First-principles data

With the study of a defect (r²SCAN, against HSE06's band edges), we obtain for an O-site vacancy in LaNbO$_{4}$ (I4$_{1}$/a, #88) an O vacancy formation energy under O-poor conditions with the Fermi level at mid-gap of 0.45 eV.
Calculations on CuAlTe2 (I-42d) with DFT-HSE06 yield a calculated minimum direct band gap of 2.20 eV. In experiments on it, the band gap is 2.06 eV.
Calculations on kyawthuite (BiSbO$_{4}$) (C2/c, #15) with DD-RSH-CAM with spin-orbit coupling yield a calculated energy band gap of 4.91 eV.
With SCAN, we obtain for Cu9O2 (C2/m) a magnetic moment of 0.00 μB per atom.
Calculations on Sr2Bi2O5 (P21/m) with the study of doping limits (r²SCAN, against HSE06's band edges) yield an n-type Fermi-level limit below E$_{C}$ of 0.21 eV.
With DFT-HSE06, we obtain for CsZnScSe3 (Cmcm) a magnetic moment of 0.00 μB per atom.
With DFT-r2SCAN, we obtain for LiNi$_{7}$Mo$_{8}$O$_{32}$ (C2, #5) (remark: the magnetic order is undecided) a magnetic moment of 0.02 μB per atom.
With DFT-r2SCAN, we obtain for BaPt3Sb2 (P-3m1) a formation energy from the elements of -0.69 eV per atom.
With DFT-HSE06, we obtain for tetragonal Cu$_{2}$CdGeSe$_{4}$ a calculated minimum direct band gap of 0.93 eV, a calculated E$_{g}$ (with SOC) of 0.85 eV, a ρ of 5.58 g cm⁻³ and an energy relative to the most stable decomposition products of -13 meV per atom. When Cu2CdGeSe4 (I-42m) is measured, the band gap is 1.2 eV (tetragonal stannite, single crystal, 300 K, optical absorption) and the density is 5.45 g/cm³ (α, stannite type).
Calculations on CsAg$_{7}$Bi$_{8}$F$_{32}$ (I4/mmm, #139) with DFT-PBEsol yield a bulk modulus K of 74 GPa.
Calculations on La$_{2}$CoHfO$_{6}$ (P2$_{1}$/c, #14) with r²SCAN+U yield a ρ of 7.65 g cm⁻³ and an energy relative to the most stable decomposition products of 2 meV per atom.
With DFT-r2SCAN, we obtain for Ir4GaGe4 (P-4c2) a magnetic moment of 0.00 μB per atom.
With DFT-HSE06, we obtain for BiMg$_{2}$InO$_{6}$ (R3, #146) a formation energy from the elements of -1.78 eV per atom.
With r²SCAN+U, we obtain for the (001) surface plane of KLiFe$_{2}$Si$_{4}$O$_{12}$ (C2/m, #12) a VBM depth below vacuum of 3.98 eV.
Calculations on SrZrO3 (R-3c) with DFT-r2SCAN yield a magnetic moment of 0.00 μB per atom.
Calculations on NaLiPt$_{4}$Al$_{8}$ (P-3m1, #164) with DFT-r2SCAN yield an atomic volume of 16.6 A^3/atom.